Simulation summary

crystal & symmetry & theory & remark & ΔE$_{f}$ [eV per atom] & observed \\
\hline
ordered HfSe$_{1.75}$S$_{0.25}$ & No. 6 & PET-OMat-S+D3(BJ) (machine-learned potential) & - & -1.38 & - \\
LaIrO4 & P21/c & MS-B86bl & doubtful: it includes the strain energy of another functional's geometry & -1.70 & - \\
Mo$_{4}$N$_{3}$ & No. 44 & r2SCAN+D3(BJ) & doubtful: it includes the strain energy of another functional's geometry & -0.51 & - \\
BaMg$_{5}$Au$_{2}$ & No. 71 & PET-OMAD-S (machine-learned potential) & - & -0.42 & - \\
ordered AlP$_{0.4}$Sb$_{0.6}$ & No. 44 & LDA & doubtful: it includes the strain energy of another functional's geometry & -0.28 & - \\
HfCu$_{2}$In & No. 225 & BEEF-vdW & doubtful: it includes the strain energy of another functional's geometry & -0.13 & - \\
ordered Pt$_{3}$Ge$_{1.5}$Si$_{0.5}$ & No. 38 & r2SCAN+SOC & doubtful: it includes the strain energy of another functional's geometry & -0.46 & - \\
CaZnPH & P63mc & r2SCAN+rVV10 & - & -0.84 & - \\
Ag$_{6}$Cu & No. 166 & BEEF-vdW & doubtful: it includes the strain energy of another functional's geometry & 0.06 & - \\
YBiO$_{4}$ & No. 13 & r2SCAN+D3(BJ) & - & -2.26 & - \\
Zn2SnGeN4 & Pmn21 & PET-OMAD-S (machine-learned potential) & - & -0.20 & - \\
AgBi2S3F & P21/m & r2SCAN+D4 & doubtful: it includes the strain energy of another functional's geometry & -0.81 & - \\
In$_{3}$P$_{2}$Sb & No. 36 & vdW-DF3-opt2 & doubtful: it includes the strain energy of another functional's geometry & -0.11 & - \\
Al$_{3}$BP$_{3}$As & No. 25 & GGA-PBEsol & - & -0.31 & - \\
ordered Mg$_{0.8}$Zn$_{0.2}$S$_{0.8}$Te$_{0.1}$Se$_{0.1}$ & No. 8 & r²SCAN & - & -1.45 & - \\
YCu3P2 & P-3m1 & optPBE-vdW & doubtful: it includes the strain energy of another functional's geometry & -0.56 & - \\
MgPt3 & Cmmm & r²SCAN & - & -0.57 & MgPt3 (Pm-3m): formation enthalpy -178 kJ/mol (powder, 298 K, solution calorimetry in tin) \\
Hf$_{2}$Zr$_{2}$SiC$_{2}$ & No. 63 & PET-MAD-S 1.6 (machine-learned potential) & - & -0.93 & - \\
scheelite-type YVO4 & I41/a & GGA-PBEsol & - & -3.07 & - \\
WCr & Imma & PET-OMat-S (machine-learned potential) & - & 0.07 & - \\
Ca$_{2}$Y$_{2}$Au$_{3}$ & No. 166 & LDA & - & -0.69 & - \\
ordered Ni$_{2}$Sn$_{0.5}$Si$_{0.5}$O$_{4}$ & No. 216 & r²SCAN & - & -1.69 & - \\
Y$_{3}$AuAl$_{3}$Si$_{2}$ & No. 189 & mBEEF & doubtful: it includes the strain energy of another functional's geometry & -0.78 & - \\
MoCoGa & No. 216 & r²SCAN & - & -0.09 & - \\